Simulation summary

Within MS2, Hg$_3$Mg$_5$S$_7$Se (space group P3m1, no. 156) is found to have a calculated energy gap of 0.90 eV.
Zn$_3$Se$_2$Te (space group I-4m2, no. 119) was studied in DFT (PBEsol), where its optical constant k at λ = 193 nm equals 2.229.
Within DFT (PBEsol), Ga$_5$AlN$_4$Sb$_2$ (space group P3m1, no. 156) is found to have a formation energy per atom of -0.37 eV/atom.
Ni5CuGa4 (space group P4/mmm) (-2.4% biaxial strain in the (001) plane) was studied in PET-OMAD-S (machine-learned potential), where its volume per atom equals 11.6 Å³ per atom.
Within PET-OMat-S (machine-learned potential), HfPd$_8$ (space group I4/mmm, no. 139) (+3% uniaxial strain along [001]) is found to have a volume per atom of 15.8 Å³ per atom.
Within r2SCAN meta-GGA, LaNiBi$_2$ (space group P4/nmm, no. 129) is found to have a formation energy per atom of -0.62 eV/atom.
ordered CdS$_{0.8}$Se$_{0.2}$ (space group I4/m, no. 87) was studied in PET-OMat-S (machine-learned potential), where its minimum optical phonon frequency ω$_{min}$ at the Γ point (imaginary modes negative) equals 56.09 cm⁻¹.
CSi7 (space group P-4m2) was studied in r2SCAN meta-GGA, where its minimum optical phonon frequency ω$_{min}$ at the Γ point (imaginary modes negative) equals 126.1 cm⁻¹.
Nb$_8$Pb (space group I4/mmm, no. 139) was studied in HSE06 hybrid DFT, where its compression modulus equals 167 GPa.
Within M05-2X, Sn$_3$Ge$_3$STe$_5$ (space group Cm, no. 8) (remark: doubtful) is found to have a calculated min. direct gap of 2.101 eV.
Within vdW-DF-C09, NbRu$_8$ (space group I4/mmm, no. 139) is found to have a density of states within about 0.2 eV of the Fermi energy of 1.106 states/eV per atom.
Nb$_2$IrAl$_5$ (space group C2/m, no. 12) was studied in PET-OMat-S (machine-learned potential), where its volume per atom equals 16.2 Å³ per atom.
Experiment gives unstrained Ir (Fm-3m) a band gap of 0 eV (a metal, no gap). face-centered cubic Ir (+1.5% biaxial strain in the (110) plane) was studied in HSE06 hybrid DFT, where its calculated energy gap equals 0.00 eV.
Within mTASK, Nb$_2$Ir$_3$Co$_3$ (space group P-6m2, no. 187) is found to have a density of states within about 0.2 eV of the Fermi energy of 0.821 states/eV per atom, a spin polarization P close to the Fermi level of -62.06 % and a largest local magnetic moment (spin contribution) of 1.764 μB.
Within PET-OMat-S (machine-learned potential), Hf$_3$VO$_8$ (space group R-3m, no. 166) is found to have a volume per atom of 10.5 Å³ per atom.
Within DFT (PBEsol), In$_3$Ga$_4$SbAs$_6$ (space group R3m, no. 160) (+2% biaxial strain in the (0001) plane) is found to have a calculated energy gap of 0.00 eV.
CB4Cl6O (space group R3m) (+3% shear strain between [0001] and [11-20]) was studied in r2SCAN meta-GGA (remark: doubtful: the result may have an error that comes from the set-up or the analysis), where its conduction-band effective mass equals 3.10 m_0.
TiCo7 (space group Fm-3m) was studied in DFT (PBEsol), where its compression modulus equals 219 GPa.
Within r2SCAN meta-GGA, Ta$_2$MoOs (space group Fm-3m, no. 225) (on the lattice of Ta2MoFe) is found to have a calculated energy gap of 0.00 eV.
BAlPSb (space group Pmm2, no. 25) was studied in TASK, where its density of states within about 0.4 eV of the Fermi energy equals 0.227 states/eV per atom.
Within DFT (PBEsol), Hg$_2$Mg$_5$S$_4$Se$_3$ (space group R3m, no. 160) (+1.5% biaxial strain in the (11-20) plane) (remark: doubtful: the gap is so narrow that the bands may be inverted) is found to have a reciprocal of the direction-averaged inverse hole effective mass of 0.196 m_0.
TeAs$_2$ (space group P-3m1, no. 164) (+1.5% uniaxial strain along [1-100], other dimensions held) was studied in r2SCAN+D3(BJ), where its calculated energy gap equals 0.00 eV.
Within AM05, KCO$_2$H (space group Cmcm, no. 63) (+1% biaxial strain in the (100) plane) is found to have a reciprocal of the direction-averaged inverse hole effective mass of 2.635 m_0.
Within HSE06 hybrid DFT, VMnAl$_2$ (space group P4/mmm, no. 123) (+1.5% biaxial strain in the (001) plane) is found to have a calculated energy gap of 0.00 eV.